Simulation summary

Calculations on VPtSi (No. 216) with GGA-PBEsol yield a volume of 15.9 Å³/atom.
With PET-OMAD-S (machine-learned potential), we obtain for beta-SbO$_{2}$ (No. 15) a volume of 12.8 Å³/atom. As measured, SbO2 (C2/c) has a volume of 12.66 Å³/atom (diffraction).
Calculations on Si2CGe (Pmn21) with GGA-PBE yield a volume of 15.0 Å³/atom.
Calculations on ordered Al$_{0.75}$In$_{0.25}$Sb (No. 221) with GGA-PBEsol yield a volume of 24.3 Å³/atom.